First-principles data

ordered Mo<sub>0.5</sub>W<sub>0.5</sub>V<sub>4</sub> (P-1) by PET-OMat-S (machine-learned potential) => formation energy from the elements 0.0 eV per atom
ordered Cd<sub>0.8</sub>Hg<sub>0.2</sub>Se (I-4) by PET-OMAD-S (machine-learned potential) => formation energy from the elements -0.5 eV per atom
MgMoO<sub>4</sub> (P2<sub>1</sub>/c) by BEEF-vdW => formation energy from the elements -2.4 eV per atom; vs experiment: MgMoO4 (monoclinic, C2/m): formation enthalpy = -1400.4 kJ/mol (298 K)
LaZn2GaGe (Imm2) by PBEsol+D3(BJ) => formation energy from the elements -0.5 eV per atom
antiperovskite Ni<sub>3</sub>InC by SevenNet-l3i5 (machine-learned potential) => formation energy from the elements -0.1 eV per atom
HgIn2SeTe3 (P1) by PET-OMat-S (machine-learned potential) => formation energy from the elements -0.3 eV per atom
ZrHfN2 (P-6m2) by PET-OMAD-S (machine-learned potential) => formation energy from the elements -1.9 eV per atom
ScKTe<sub>2</sub> (P-3m1) by vdW-DF2 => formation energy from the elements -1.4 eV per atom
Ga7P4As3 (R3m) by DFT-LDA (remark: doubtful: it includes the strain energy of another functional's geometry) => formation energy from the elements -0.4 eV per atom
Mg<sub>2</sub>SrBr<sub>6</sub> (P-62m) by PET-MAD-S 1.6 (machine-learned potential) => formation energy from the elements -1.8 eV per atom
SrHfO3 (R-3) by r2SCAN+D3(BJ) (remark: doubtful: it includes the strain energy of another functional's geometry) => formation energy from the elements -3.6 eV per atom; vs experiment: SrHfO3 (Pnma): formation enthalpy = -1784 kJ/mol, or -3.697 eV/atom (298 K, Kubaschewski's thermochemical tables)
Mo3RhPt2 (P4/mmm) by TM => formation energy from the elements -0.2 eV per atom